{"formula": "Rh5Al", "sg": "Cmmm", "case": "(100) surface, 11.3 Å film", "xc": "r2SCAN", "average nearest-neighbor distance [Å]": 2.622, "film thickness (nucleus to nucleus) [Å]": 9.426, "minimum distance between any two atoms [Å]": 2.570}
{"formula": "AgIn5", "case": "(010) film, about 13 Å thick", "xc": "PBEsol", "electron work function [eV]": 4.22}
{"formula": "fergusonite LaNbO₄", "case": "Cd on the La site, 1-in-4 replacement", "xc": "HSE06", "theoretical largest gap near E_F [eV]": 4.738, "theoretical HOMO-LUMO gap [eV]": 0.050, "total magnetization of the cell [Bohr magnetons]": 1, "maximum spin magnetic moment on a single atom [Bohr magnetons]": 0.201, "experiment": "undoped LaNbO4 (monoclinic fergusonite, C2/c): band gap 4.35 eV (powder, UV-vis diffuse reflectance)"}
{"formula": "chalcopyrite CdSnP₂", "case": "Mo on the Cd site, 1-in-8 replacement", "xc": "AM05", "remark": "doubtful: it includes the strain energy of another functional's geometry", "substitutional energy [eV]": 1.45}
{"formula": "Sc₂In₂GaN₅", "sg": "Immm", "xc": "HSE06", "theoretical min. direct gap [eV]": 2.152}
{"formula": "Ga₃Al₂P₂As₃", "sg": "C2", "case": "Sn on the Ga site (next to 3 As and 1 P), 1-in-9 replacement", "xc": "HSE06", "remark": "doubtful: the cell isn't fully relaxed", "theoretical largest gap near E_F [eV]": 2.007, "theoretical HOMO-LUMO gap [eV]": 0.000}
{"formula": "ScZr₂N₃", "sg": "P3̄m1", "case": "(101̄0) face, 11.1 Å thick film", "xc": "TM", "electron work function [eV]": 4.01}
{"formula": "Hf₂N", "sg": "Pnnm", "case": "(001) face, 6.4 Å thick film", "xc": "SevenNet-0 (machine-learned potential)", "surface formation energy [J/m²]": 1.73}
{"formula": "In₃SbTe₂", "sg": "Immm", "case": "(100) face, 6.5 Å thick film", "xc": "PBEsol", "density of states within about 0.2 eV of the Fermi energy [states/eV per atom]": 0.525}
{"formula": "wurtz-stannite Ag₂ZnSiS₄", "xc": "PBEsol", "min. optical phonon freq. at Γ (imag. as negative) [cm^-1]": 36.34}
{"formula": "Ti6PtTe2", "sg": "P-62m", "xc": "v2-sregTM", "theoretical bandgap energy [eV]": 0.00}
{"formula": "NbRuIr₂", "sg": "P4/mmm", "case": "Ag on the Ir site, 1-in-16 replacement", "xc": "BEEF-vdW", "density of states within about 0.4 eV of the Fermi energy [states/eV per atom]": 0.703}
{"formula": "NbRu₃Co₂Al₄", "sg": "P4mm", "xc": "PBEsol", "density of states within about 0.2 eV of the Fermi energy [states/eV per atom]": 0.594, "G_H [GPa]": 103.5, "Young's modulus E in the Hill approximation [GPa]": 266.2, "elastic stiffness constant C11 [GPa]": 321.9, "elastic stiffness constant C12 [GPa]": 138.5, "elastic stiffness constant C13 [GPa]": 149.6}
{"formula": "Rh₃Sn", "sg": "I4/mmm", "case": "(100) face, 5.9 Å thick film", "xc": "r2SCAN", "density of states within about 0.2 eV of the Fermi energy [states/eV per atom]": 0.977}
{"formula": "La₂CuZn₄Al₃", "sg": "P4̄m2", "case": "neutral vacant Zn site (site 2 of 3), periodic cell with 30 atoms", "xc": "r2SCAN+SOC", "density of states within about 0.4 eV of the Fermi energy [states/eV per atom]": 0.508}
{"formula": "HfZrSe₂Te₂", "sg": "P3̄m1", "xc": "HSE06+D3(BJ)", "density of states within about 0.4 eV of the Fermi energy [states/eV per atom]": 0.087}